DFT results

crystal & symmetry & case & theory & calculated Eg^dir [eV] & observed \\
\hline
wurtzite BP & P63mc, No. 186 & +1% equibiaxial strain in (0001) & GW (G0W0@PBE) & 3.550 & BP (F-43m): smallest direct gap 4.25 eV (film, photo- and electroreflectance) \\
CdZn2Te3 & P3m1 & -1% uniaxial strain along [1-100] & DFT-PBE & 0.684 & - \\
monoclinic La4O3S3 & P2/m, No. 10 & at 1.5 GPa & PBEsol+D3(BJ) & 1.147 & - \\
orthorhombic YNbO4 & Cmmm, No. 65 & - & hybrid DFT (HSE06) & 3.824 & YNbO4 (monoclinic fergusonite, C2/c): band gap 4.55 eV (powder, UV-vis diffuse reflectance) \\
triclinic Se3As2S11 & P-1, No. 2 & - & PBE+D3(BJ) & 0.885 & - \\
monoclinic InAlPAs & Cc, No. 9 & - & B3PW91 & 2.469 & - \\
BaCa2PAs & P4mm & +1.6% biaxial strain in the (100) plane, other dimensions held & HSE06@PBE & 2.375 & - \\
rhombohedral Ge2ZrSnO6 & R3m, No. 160 & at 3 GPa & DFT-PBEsol & 2.727 & - \\
CdI2-type MgBr2 & - & -0.5% equibiaxial strain in (0001) & DFT-PBEsol & 4.303 & unstrained MgBr2 (P-3m1): band gap 8.2 eV \\
Ruddlesden-Popper Sr2ZrO4 & - & biaxially strained by +2.4% in the (001) plane, cell otherwise fixed & revTPSS & 3.284 & - \\
GeSSe & - & sheet & hybrid DFT (HSE06) & 1.421 & - \\
hexagonal AlP & P63mc, No. 186 & at the lattice parameters of AlAs & DFT-PBE & 1.972 & unstrained AlP (F-43m): smallest direct gap 3.6 eV (298 K) \\
zinc-blende ZnS & F-43m, No. 216 & - & DFT (r2SCAN) & 2.719 & band gap 3.68 eV (zincblende, 300 K) \\
MgSiO3 & R3c & - & hybrid DFT (HSE06) & 7.487 & MgSiO3 (enstatite, Pbca): band gap 8.8 eV (300 K, normal-incidence specular reflectance) \\
HfZnO3 & R32 & +2.25% uniaxial strain along [0001] & hybrid DFT (HSE06) & 5.427 & - \\
trigonal LaScO3 & P3m1, No. 156 & at 6 GPa & DFT-PBEsol & 3.920 & LaScO3 (Pnma) at ambient pressure: band gap 6.0 eV (onset of optical conductivity) \\